Simulation summary

NaFeP (sodium iron phosphide) [P4/nmm], at 1.5 GPa / PBEsol / mean atomic volume 15.3 Å³ per atom
CaCu2TiS4 (calcium copper titanium sulfide) [I222], at 3 GPa / PET-OMat-S (machine-learned potential) / mean atomic volume 18.7 Å³ per atom
Zr6MoWN12 (zirconium molybdenum tungsten nitride) [Cm] / PBEsol / mean atomic volume 12.2 Å³ per atom
Fr2PtF6 (francium platinum fluoride) [Fm-3m] / r2SCAN / mean atomic volume 21.6 Å³ per atom
La3Ni2S6 (lanthanum nickel sulfide) [I4/mmm], biaxial ε_∥ = -1.2%, (001) plane / PET-OMat-S (machine-learned potential) / mean atomic volume 21.4 Å³ per atom
K2CuAuCl6 (potassium copper gold chloride) [I4/mmm] / PBEsol / mean atomic volume 25.0 Å³ per atom
L10 CoPt, biaxial ε_∥ = -2.25%, (001) plane / OFR2 / mean atomic volume 12.7 Å³ per atom; vs measured: unstrained CoPt (P4/mmm): volume 13.34 Å³/atom (diffraction)
HfMnIr2Co2Ga2 [P-4m2] / LDA / mean atomic volume 13.1 Å³ per atom